Simulation summary

| Formula | Space group | Functional | Result | experiment |
|---|---|---|---|---|
| Fe4Ni15Rh | P4/mmm, tetragonal | r2SCAN | net moment 1.23 μB/atom | - |
| delafossite AgInO2 | R-3m, rhombohedral | r2SCAN | density 7.17 g/cm³; energy above competing phases -31 meV/atom; cohesive energy 3.98 eV/atom | - |
| SrCaAl2Si2N6 | P1, triclinic | AFQMC on cohesion (with the RPA's size correction) | cohesive energy by AFQMC 5.58 eV per atom; share of the cohesive energy that comes from correlation 37.3 % | - |
| perovskite KVF3 | - | r2SCAN+U | largest atomic moment 2.26 μB; magnetisation 0.00 T; lead of parallel spins over the best other order -36 meV per magnetic atom | - |
| CsBaBi | Pnma | HSE06 with spin-orbit coupling | calculated band gap 1.04 eV | - |
| In4Sn3O12 | P-1 | HSE06 | calculated least direct gap 2.87 eV | In4Sn3O12 (R-3): optical gap 3.5 eV (rough estimate from transmission spectrum, degenerate n-type sputtered film, optical transmission) |
| BaPtH6 | R-3m, rhombohedral | r2SCAN | density 5.80 g/cm³; energy above competing phases 75 meV/atom; cohesive energy 3.19 eV/atom | - |
| CsTaB2O6 | Pmn21 | HSE06 | volume 14.7 Å³/atom | volume 14.41 Å³/atom (diffraction) |